DFT results

We ran r²SCAN on HfWO5 in Pm and found that its volume is 12.8 Å³/atom.
We ran HSE on LiBaSb in P4/nmm, No. 129 and found that its volume is 30.9 Å³/atom. As measured, LiBaSb (P63/mmc) has a volume of 31.22 Å³/atom (293 K, diffraction).
When Pt2AsN3 in P2_1, No. 4 is calculated with PET-OMAD-S (machine-learned potential), the volume is 11.7 Å³/atom.
We ran Stillinger-Weber (force field) on Cd3S2Se in Fdd2 and found that its volume is 25.8 Å³/atom.